First-principles data

| crystal | space group | theory | result | experiment |
|---|---|---|---|---|
| Y2PtSn | Fm-3m | a learned potential, on a structure that the potential relaxed and DFT didn't | volume after relaxation with a machine-learning interatomic potential instead of DFT 23.36 A^3/atom; ΔEf with both energy and relaxation from an ML potential instead of DFT -0.914 eV/atom; MLIP energy above competing phases (MLIP-relaxed structure, no DFT relaxation) 181 meV per atom | - |
| Li9Ge2 | C2/m | a learned potential, on a structure that the potential relaxed and DFT didn't | volume after relaxation with a machine-learning interatomic potential instead of DFT 15.74 A^3/atom; ΔEf with both energy and relaxation from an ML potential instead of DFT -0.279 eV/atom; MLIP energy above competing phases (MLIP-relaxed structure, no DFT relaxation) 26 meV per atom | - |
| TiNi2 | I4/mmm | a learned potential, on a structure that the potential relaxed and DFT didn't | volume after relaxation with a machine-learning interatomic potential instead of DFT 12.31 A^3/atom; ΔEf with both energy and relaxation from an ML potential instead of DFT -0.352 eV/atom; MLIP energy above competing phases (MLIP-relaxed structure, no DFT relaxation) 55 meV per atom | - |
| NaSbSe2 | Cm | a learned potential, on a structure that the potential relaxed and DFT didn't | volume after relaxation with a machine-learning interatomic potential instead of DFT 25.47 A^3/atom; ΔEf with both energy and relaxation from an ML potential instead of DFT -0.705 eV/atom; MLIP energy above competing phases (MLIP-relaxed structure, no DFT relaxation) 32 meV per atom | - |
| La2V3N7 | Amm2 | a learned potential, on a structure that the potential relaxed and DFT didn't | volume after relaxation with a machine-learning interatomic potential instead of DFT 12.11 A^3/atom; ΔEf with both energy and relaxation from an ML potential instead of DFT -0.934 eV/atom; MLIP energy above competing phases (MLIP-relaxed structure, no DFT relaxation) 239 meV per atom | - |
| sodium pyrosilicate | P1 | a learned potential, on a structure that the potential relaxed and DFT didn't | volume after relaxation with a machine-learning interatomic potential instead of DFT 12.61 A^3/atom; ΔEf with both energy and relaxation from an ML potential instead of DFT -2.465 eV/atom; MLIP energy above competing phases (MLIP-relaxed structure, no DFT relaxation) 34 meV per atom | Na6Si2O7 (phase not stated): formation enthalpy -3632 kJ/mol (298 K) |
| SrNiF6 | Ia-3 | a learned potential, on a structure that the potential relaxed and DFT didn't | volume after relaxation with a machine-learning interatomic potential instead of DFT 12.72 A^3/atom; ΔEf with both energy and relaxation from an ML potential instead of DFT -2.527 eV/atom; MLIP energy above competing phases (MLIP-relaxed structure, no DFT relaxation) 56 meV per atom | SrNiF6 (R-3m): volume 12.02 Å³/atom (diffraction) |
| KFeI4 | P4/nbm | a learned potential, on a structure that the potential relaxed and DFT didn't | volume after relaxation with a machine-learning interatomic potential instead of DFT 41.22 A^3/atom | - |
| LiCuGe | P63/mmc | a learned potential, on a structure that the potential relaxed and DFT didn't | volume after relaxation with a machine-learning interatomic potential instead of DFT 13.86 A^3/atom; ΔEf with both energy and relaxation from an ML potential instead of DFT -0.196 eV/atom; MLIP energy above competing phases (MLIP-relaxed structure, no DFT relaxation) 44 meV per atom | - |
| RbLi4AlO4 | C2/m | a learned potential, on a structure that the potential relaxed and DFT didn't | volume after relaxation with a machine-learning interatomic potential instead of DFT 11.02 A^3/atom; ΔEf with both energy and relaxation from an ML potential instead of DFT -2.341 eV/atom; MLIP energy above competing phases (MLIP-relaxed structure, no DFT relaxation) 82 meV per atom | - |
| MnAsF8 | C2/m | a learned potential, on a structure that the potential relaxed and DFT didn't | volume after relaxation with a machine-learning interatomic potential instead of DFT 12.24 A^3/atom; ΔEf with both energy and relaxation from an ML potential instead of DFT -2.349 eV/atom; MLIP energy above competing phases (MLIP-relaxed structure, no DFT relaxation) 57 meV per atom | - |
| Cs2BaF4 | Pbca | a learned potential, on a structure that the potential relaxed and DFT didn't | volume after relaxation with a machine-learning interatomic potential instead of DFT 26.28 A^3/atom; ΔEf with both energy and relaxation from an ML potential instead of DFT -3.375 eV/atom; MLIP energy above competing phases (MLIP-relaxed structure, no DFT relaxation) 63 meV per atom | - |
| LiGdO2 | Pnma | a learned potential, on a structure that the potential relaxed and DFT didn't | volume after relaxation with a machine-learning interatomic potential instead of DFT 11.38 A^3/atom; ΔEf with both energy and relaxation from an ML potential instead of DFT -3.162 eV/atom; MLIP energy above competing phases (MLIP-relaxed structure, no DFT relaxation) 3 meV per atom | - |
| Li9BN4 | P2/m | a learned potential, on a structure that the potential relaxed and DFT didn't | volume after relaxation with a machine-learning interatomic potential instead of DFT 9.64 A^3/atom; ΔEf with both energy and relaxation from an ML potential instead of DFT -0.620 eV/atom; MLIP energy above competing phases (MLIP-relaxed structure, no DFT relaxation) 35 meV per atom | - |
| K2MgSn | Cmcm | a learned potential, on a structure that the potential relaxed and DFT didn't | volume after relaxation with a machine-learning interatomic potential instead of DFT 37.67 A^3/atom; ΔEf with both energy and relaxation from an ML potential instead of DFT -0.211 eV/atom; MLIP energy above competing phases (MLIP-relaxed structure, no DFT relaxation) -12 meV per atom | - |
| Gd3BO6 | Cmc21 | a learned potential, on a structure that the potential relaxed and DFT didn't | volume after relaxation with a machine-learning interatomic potential instead of DFT 12.55 A^3/atom; ΔEf with both energy and relaxation from an ML potential instead of DFT -3.544 eV/atom; MLIP energy above competing phases (MLIP-relaxed structure, no DFT relaxation) 76 meV per atom | - |
| K5Ru8P9 | C2/m | a learned potential, on a structure that the potential relaxed and DFT didn't | volume after relaxation with a machine-learning interatomic potential instead of DFT 20.42 A^3/atom; ΔEf with both energy and relaxation from an ML potential instead of DFT -0.552 eV/atom; MLIP energy above competing phases (MLIP-relaxed structure, no DFT relaxation) 29 meV per atom | - |
| RbAlSi | C2/m | a learned potential, on a structure that the potential relaxed and DFT didn't | volume after relaxation with a machine-learning interatomic potential instead of DFT 30.43 A^3/atom; ΔEf with both energy and relaxation from an ML potential instead of DFT 0.053 eV/atom; MLIP energy above competing phases (MLIP-relaxed structure, no DFT relaxation) 144 meV per atom | - |
| LiFeSO5 | P-1 | a learned potential, on a structure that the potential relaxed and DFT didn't | volume after relaxation with a machine-learning interatomic potential instead of DFT 10.70 A^3/atom; ΔEf with both energy and relaxation from an ML potential instead of DFT -1.817 eV/atom; MLIP energy above competing phases (MLIP-relaxed structure, no DFT relaxation) 70 meV per atom | - |
| K7Mo3S9 | P-6 | a learned potential, on a structure that the potential relaxed and DFT didn't | volume after relaxation with a machine-learning interatomic potential instead of DFT 25.42 A^3/atom; ΔEf with both energy and relaxation from an ML potential instead of DFT -1.042 eV/atom; MLIP energy above competing phases (MLIP-relaxed structure, no DFT relaxation) 76 meV per atom | - |
| Zr4AlSi4 | C2/m | a learned potential, on a structure that the potential relaxed and DFT didn't | volume after relaxation with a machine-learning interatomic potential instead of DFT 17.14 A^3/atom; ΔEf with both energy and relaxation from an ML potential instead of DFT -0.857 eV/atom; MLIP energy above competing phases (MLIP-relaxed structure, no DFT relaxation) 4 meV per atom | - |
| Na2Zn2Co4O9 | Cm | a learned potential, on a structure that the potential relaxed and DFT didn't | volume after relaxation with a machine-learning interatomic potential instead of DFT 9.34 A^3/atom; ΔEf with both energy and relaxation from an ML potential instead of DFT -1.451 eV/atom; MLIP energy above competing phases (MLIP-relaxed structure, no DFT relaxation) 158 meV per atom | - |
| Be2B2O5 | Fmm2 | a learned potential, on a structure that the potential relaxed and DFT didn't | volume after relaxation with a machine-learning interatomic potential instead of DFT 11.09 A^3/atom; ΔEf with both energy and relaxation from an ML potential instead of DFT -2.780 eV/atom; MLIP energy above competing phases (MLIP-relaxed structure, no DFT relaxation) 122 meV per atom | - |
| Na2B2Te3O13 | P1 | a learned potential, on a structure that the potential relaxed and DFT didn't | volume after relaxation with a machine-learning interatomic potential instead of DFT 10.19 A^3/atom; ΔEf with both energy and relaxation from an ML potential instead of DFT -1.606 eV/atom; MLIP energy above competing phases (MLIP-relaxed structure, no DFT relaxation) 62 meV per atom | - |